DFT results

According to PBEsol, AlZn (P6_3/mmc, hexagonal) has a ΔE_f of 0.02 eV atom⁻¹.
At the HSE06 level, tetragonal YOCl (P4/nmm, tetragonal) shows a ΔE_f of -3.25 eV atom⁻¹. In the lab, it shows a formation enthalpy of -1005 kJ/mol (powder, 298 K, solution calorimetry in 4 N HCl).
According to r²SCAN, KBrO3 (R3m, rhombohedral) has a ΔE_f of -0.62 eV atom⁻¹. In the lab, KBrO3 (R3m) shows a formation enthalpy of -360.2 kJ/mol (298 K).
According to r²SCAN+rVV10, rhombohedral GeSe (R3m, rhombohedral) has a ΔE_f of -0.19 eV atom⁻¹. In the lab, GeSe (Pnma) shows a formation enthalpy of -50.3 kJ/mol, or -0.26066 eV/atom (298.15 K).
At the r²SCAN+rVV10 level, Sn2PtCs2 (Cmmm, orthorhombic) shows a ΔE_f of -0.37 eV atom⁻¹.
At the r²SCAN level, Pb2La (Cmmm, orthorhombic) shows a ΔE_f of -0.66 eV atom⁻¹. Measurements on Pb2La (phase not stated) find a formation enthalpy of -180.8 kJ/mol, or -0.6246 eV/atom (direct isoperibol calorimetry).
At the r²SCAN+rVV10 level, Na2GeTe3 (Cmc2_1, orthorhombic) shows a ΔE_f of -0.55 eV atom⁻¹.
According to r²SCAN+rVV10, ZnTl4Cl6 (Pmn2_1, orthorhombic) has a ΔE_f of -1.28 eV atom⁻¹.
According to r²SCAN+rVV10, CuK2BAs2 (C2/m, monoclinic) has a ΔE_f of -0.14 eV atom⁻¹.
According to r²SCAN, RaBaCu4As4 (P4/mmm) has a ΔE_f of -0.58 eV atom⁻¹.
At the PBEsol level, AlIn2Cu3 (P6/mmm, hexagonal) shows a ΔE_f of -0.03 eV atom⁻¹.
At the r²SCAN level, α-AlF3 (R-3c, rhombohedral) shows a ΔE_f of -3.86 eV atom⁻¹. When it is measured, the formation enthalpy is -1510 kJ/mol, or -3.913 eV/atom (298 K).
According to rev-vdW-DF2, chalcopyrite BeCN2 (I-42d, tetragonal) has a ΔE_f of -0.53 eV atom⁻¹.
At the r²SCAN level, CuGePSe (R3m, rhombohedral) shows a ΔE_f of -0.20 eV atom⁻¹.
At the HSE06 level, CsLuC2O6 (I-4m2, tetragonal) shows a ΔE_f of -2.21 eV atom⁻¹.
According to PBE, Fe4ScY (F-43m, cubic) has a ΔE_f of -0.16 eV atom⁻¹.
At the r²SCAN+U+rVV10 level, MnRb2Cl6 (Fm-3m, cubic) shows a ΔE_f of -1.67 eV atom⁻¹.
At the r²SCAN level, Zr5Ge3B (P63/mcm) shows a ΔE_f of -0.90 eV atom⁻¹.
According to r²SCAN, GaCoFe2 (F-43m, cubic) has a ΔE_f of -0.12 eV atom⁻¹.
At the PBEsol level, KCO5N (Amm2, orthorhombic) shows a ΔE_f of -1.17 eV atom⁻¹.
At the r²SCAN level, RbGeCl3 (P2_13, cubic) shows a ΔE_f of -1.47 eV atom⁻¹.
According to HSE06, Li3CuZn2Te3Se (Cmc21) has a ΔE_f of -0.77 eV atom⁻¹.
At the r²SCAN+rVV10 level, SnHg2Se4 (I-4, tetragonal) shows a ΔE_f of -0.32 eV atom⁻¹.
At the r²SCAN+rVV10 level, In4Ca3N3 (I4/mmm, tetragonal) shows a ΔE_f of -0.61 eV atom⁻¹.
At the r²SCAN+rVV10 level, La2OSeF2 (R-3m, rhombohedral) shows a ΔE_f of -3.80 eV atom⁻¹.
At the r²SCAN+rVV10 level, LiLaI2 (P63/mmc) shows a ΔE_f of -1.26 eV atom⁻¹.
At the r²SCAN+rVV10 level, RbCl5 (I4/mmm, tetragonal) shows a ΔE_f of -0.83 eV atom⁻¹.
At the r²SCAN level, CsB(OH)4 (P4/n) (no spin) shows a ΔE_f of -1.64 eV atom⁻¹.
At the r²SCAN level, Tl2Sb2TeSe3 (R3m, rhombohedral) shows a ΔE_f of -0.34 eV atom⁻¹.
According to r²SCAN, AlCu2Y2 (Cmmm, orthorhombic) has a ΔE_f of -0.36 eV atom⁻¹.
At the r²SCAN level, InPd3H (Pm-3m, cubic) shows a ΔE_f of -0.47 eV atom⁻¹.
At the r²SCAN level, pyrite-type NiAs2 shows a ΔE_f of -0.26 eV atom⁻¹.